Simulation summary

formula; space group; functional; formation energy [eV per atom]; experiment
monoclinic CaBiAlTiO6; Pc, no. 7; r²SCANh; -2.85; -
hexagonal zirconium dibromide; P6_3/mmc, no. 194; r²SCAN+D4; -1.51; ZrBr2 (phase not stated): formation enthalpy -96.7 kcal/mol, or -1.4 eV/atom (298 K)
hexagonal Sc2Ga2O5; P6_3/mmc, no. 194; DFT-HSE06; -2.60; -
orthorhombic CrWO4; Cmmm, no. 65; r²SCANh; -2.35; -
rhombohedral Mg3Si(BO3)2(CO3)2; R-3, no. 148; DFT-r2SCAN; -2.49; -
CaFeH3; Pm-3m; DFT-r2SCAN; -0.35; -
triclinic Al7O3(PO4)5; P1, no. 1; DFT-r2SCAN; -2.87; -
orthorhombic LiGaWMo2O8; Cmc2_1, no. 36; DFT-HSE06; -1.99; -
trigonal InGaMoO6; P321, no. 150; DFT-r2SCAN; -1.97; -
B6TeO12; P6; DFT-HSE06; -2.01; -
monoclinic Er2HfS5; C2/m, no. 12; r²SCAN+rVV10; -2.14; -
tetragonal Li2SrGeTe4; I-42m, no. 121; HSE06+D3; -0.97; -
MgZn2N2; P-3m1; DFT-HSE06; -0.20; -
SiB4Se4; I-4; HSEsol; -0.10; -
cubic PbBi2Si3O9(TeO3); P2_13, no. 198; DFT-r2SCAN; -2.10; -
rhombohedral Y2MnCo3; R-3m, no. 166; DFT-r2SCAN; -0.09; -
rhombohedral Sc2HfB4N; R-3m, no. 166; DFT-r2SCAN; -1.26; -
trigonal AgCd7Ga27Al5N32; P3m1, no. 156; DFT-r2SCAN; -0.69; -
cubic In3S4; I-43d, no. 220; DFT-r2SCAN; -0.59; -
TiBr2; P63/mmc; optB86b-vdW; -1.18; TiBr2 (P-3m1): formation enthalpy -390.8 kJ/mol (298 K)
rhombohedral InMoO3; R-3, no. 148; r²SCAN+U; -1.91; -
BaIrSi3; I4mm; DFT-r2SCAN; -0.56; -
colquiriite-type lithium strontium aluminum fluoride; -; DFT-r2SCAN; -3.87; -
2H-tantalum ditelluride; P6_3/mmc, no. 194; r²SCAN+D4; -0.41; -
orthorhombic GeRe2O6; Pbcn, no. 60; DFT-r2SCAN; -1.64; -
orthorhombic Pt2GeTe; Pmc2_1, no. 26; r²SCAN+rVV10; -0.27; -
Sc2ThO4; Cmcm; DFT-r2SCAN; -3.42; -
NaBaAgSiTe4; I-4; DFT-r2SCAN; -0.84; -
monoclinic niobium diphosphide; C2/m, no. 12; DFT-PBEsol; -0.80; -
orthorhombic La2Co3Al9; Cmcm, no. 63; DFT-r2SCAN; -0.44; -
orthorhombic trinickel phosphide; Pnma, no. 62; DFT-r2SCAN; -0.42; Ni3P (I-4): formation enthalpy -192 kJ/mol, or -0.497 eV per atom (give or take 0.021, interpolated from the trend with composition, by direct drop calorimetry)
orthorhombic CsTi4Ge2Si2Te4; Cmmm, no. 65; DFT-r2SCAN; -0.76; -